DFT results

Crystal	Symmetry	Theory	Remark	Result	expt.
ZrB12	Fm-3m	r2SCANh	-	bulk modulus B 243 GPa	bulk modulus 234 GPa (from elastic constants measured at low temperature)
α-KHF2	I4/mcm	r2SCAN+D4	the highest of several in any direction	zone-centre longitudinal optic mode frequency 1704 cm-1	-
CuCa2O3	Immm	rev-vdW-DF2	-	Cu spin magnetic moment ms 0.24 μ_B	ordered moment 0.09 μB (quasi one-dimensional corner-sharing Cu-O chain structure, single crystal, for Cu, zero-field muon spin relaxation)
C15 V2Hf	-	revTPSS	-	V spin magnetic moment ms 0.00 μ_B	-